Simulation summary

We ran MACE-MPA-0+D3(BJ) (machine-learned potential) on Na3InF6 (Fm-3m) (at 20 GPa) and found that its atomic volume is 12.0 Å³ per atom.
When ordered Zr0.25Ti0.75O2 (Cm) is calculated with SevenNet-l3i5 (machine-learned potential), the atomic volume is 13.0 Å³ per atom.
When rock-salt lanthanum arsenide (Fm-3m) (+0.5% [111] uniaxial strain) is calculated with PBEsol, the atomic volume is 28.6 Å³ per atom. Experiment gives unstrained LaAs (Fm-3m) a volume of 28.72 Å³/atom (diffraction).
We ran LDA on orthorhombic TiPd martensite (+4.5% [010] uniaxial strain) and found that its atomic volume is 14.9 Å³ per atom. Measurements on unstrained TiPd (Pm-3m) find a volume of 16.08 Å³/atom (diffraction).